## Sr3V2O8 (R-3m), -3% biaxial strain in the (10-10) plane
GGA-PBEsol results
volume: 13.4 Å^3/atom
experiment: unstrained Sr3V2O8 (R-3m): volume = 14.10 Å³/atom (diffraction)

## ordered InP₀.₂₅As₀.₇₅ (P3m1, no. 156)
HSE06 hybrid DFT results
calculated E_gap: 0.60 eV

## rock-salt InN, +3% [110] uniaxial strain, lateral dimensions fixed
GGA-PBEsol results
minimum optical phonon frequency ω_min at the Γ point (imaginary modes negative): 218.0 cm-1

## Zr₄SbC₂As (P6̄m2, no. 187)
AM05 results
volume: 16.7 Å^3/atom